Calculated properties

r2SCAN+D3 gives NaBH4 (P42/nmc) a polycrystalline shear modulus G of 13.8 GPa, an effective isotropic Young modulus Y of 34.9 GPa and an aggregate Poisson's ratio of 0.261. Experiment gives CsCl (Pm-3m) a shear modulus of 9.91 GPa (CsCl structure, polycrystal, 298 K, Voigt-Reuss-Hill average of single-crystal constants, from single-crystal elastic constants), a Young's modulus of 25 GPa, a Poisson's ratio of 0.27 (cubic, polycrystal, 293 K), a C11 of 36.64 GPa (single crystal, 298 K) and a C12 of 9.2 GPa (CsCl structure, single crystal, 298 K, adiabatic, ultrasonic). MS2 gives alpha-cesium chloride a polycrystalline shear modulus G of 10.1 GPa, an effective isotropic Young modulus Y of 25.3 GPa, an aggregate Poisson's ratio of 0.257, an elastic constant C11 of 36.1 GPa, an elastic constant C12 of 7.9 GPa and an elastic constant C13 of 7.9 GPa. When GaP (F-43m) is measured, the shear modulus is 56.5 GPa, the Young's modulus is 142 GPa, the Poisson's ratio is 0.31 (single crystal), the C11 is 141.2 GPa (cubic ZnS structure) and the C12 is 62.03 GPa (zinc blende, 300 K). r²SCAN gives zincblende gallium phosphide a polycrystalline shear modulus G of 57.9 GPa, an effective isotropic Young modulus Y of 142 GPa, an aggregate Poisson's ratio of 0.229, an elastic constant C11 of 142 GPa, an elastic constant C12 of 60.5 GPa and an elastic constant C13 of 60.5 GPa. rVV10 gives clinopyroxene LiCrGe2O6 (#14) a polycrystalline shear modulus G of 55.4 GPa, an effective isotropic Young modulus Y of 141 GPa, an aggregate Poisson's ratio of 0.274, an elastic constant C11 of 186 GPa, an elastic constant C12 of 81.6 GPa and an elastic constant C13 of 69.6 GPa. When HfCoSb (F-43m) is measured, the Young's modulus is 192 GPa (half-Heusler, polycrystal, PEM). DFT-LDA predicts that half-Heusler HfCoSb (F-43m) has a polycrystalline shear modulus G of 93.8 GPa, an effective isotropic Young modulus Y of 237 GPa, an aggregate Poisson's ratio of 0.262, an elastic constant C11 of 317 GPa, an elastic constant C12 of 90.3 GPa and an elastic constant C13 of 90.3 GPa. In the lab, ZnTe (F-43m) shows a shear modulus of 23.5 GPa, a Young's modulus of 61.1 GPa, a Poisson's ratio of 0.3 (isotropic average of measured elastic constants), a C11 of 71.3 GPa (cubic) and a C12 of 40.9 GPa (cubic). vdW-DF-cx predicts that zincblende zinc telluride has a polycrystalline shear modulus G of 22.9 GPa, an effective isotropic Young modulus Y of 59.2 GPa, an aggregate Poisson's ratio of 0.296, an elastic constant C11 of 67.8 GPa, an elastic constant C12 of 38.7 GPa and an elastic constant C13 of 38.7 GPa. Measurements on NbC (Fm-3m) find a shear modulus of 188 GPa (B1, 300 K), a Young's modulus of 580 GPa, a Poisson's ratio of 0.22 (298 K), a C11 of 620 GPa (rock salt, single crystal) and a C12 of 200 GPa (rock salt, single crystal). rVV10 gives cubic niobium carbide a polycrystalline shear modulus G of 194 GPa, an effective isotropic Young modulus Y of 475 GPa, an aggregate Poisson's ratio of 0.224, an elastic constant C11 of 625 GPa, an elastic constant C12 of 118 GPa and an elastic constant C13 of 118 GPa. HSE gives delafossite silver gallium oxide (#166) a polycrystalline shear modulus G of 48.8 GPa, an effective isotropic Young modulus Y of 133 GPa, an aggregate Poisson's ratio of 0.358, an elastic constant C11 of 252 GPa, an elastic constant C12 of 91.8 GPa and an elastic constant C13 of 75.8 GPa.